Simulation summary

r2SCAN predicts that Ge₁₅RuTe₈Se₈ in P1, no. 1 has a volume per atom of 25.3 Å3/atom. r2SCAN gives Pb6IrO12 in R-3 a volume per atom of 14.1 Å3/atom. HSE06+D3 gives BiSc₁₆In₁₅S₄₈ in P1, no. 1 a volume per atom of 22.3 Å3/atom. r2SCAN predicts that silver metatitanate in C2/c, no. 15 has a volume per atom of 13.3 Å3/atom. Measurements on it find a volume of 13.18 Å³/atom (diffraction). HSE06 predicts that Mg₇ZnV₈O₁₆ in P1̄, no. 2 has a volume per atom of 9.6 Å3/atom. r2SCAN+rVV10 predicts that C5H8O5N2 in P-1 has a volume per atom of 8.4 Å3/atom. Measurements on it find a volume of 8.94 Å³/atom (294 K, diffraction). r2SCAN+rVV10 gives Mg3Ni2Ga9 in Immm a volume per atom of 15.9 Å3/atom. r2SCAN gives TiTaMo in C2/m, no. 12 a volume per atom of 16.7 Å3/atom. r2SCAN+rVV10 predicts that RuHg₇As₈P₈ in P1, no. 1 has a volume per atom of 23.5 Å3/atom. r2SCAN gives SrMgSn in Pnma, no. 62 a volume per atom of 29.6 Å3/atom. In the lab, SrMgSn (Pnma) shows a volume of 29.35 Å³/atom (diffraction). r2SCAN gives NbMnB₃ in Cmcm, no. 63 (spin polarisation off) a volume per atom of 8.8 Å3/atom. r2SCANh predicts that chalcopyrite cadmium germanium diphosphide has a volume per atom of 22.3 Å3/atom. In experiments on it, the volume is 22.15 Å³/atom (diffraction). r2SCAN gives BaY4Si5O17 in P21/m a volume per atom of 13.4 Å3/atom. r2SCAN gives TbRhSb in Pnma a volume per atom of 21.2 Å3/atom. r2SCAN gives Sr₂PdSn₆ in Cmce, no. 64 a volume per atom of 28.6 Å3/atom. r2SCAN+rVV10 gives SrCu2O2 in I41/amd a volume per atom of 14.4 Å3/atom.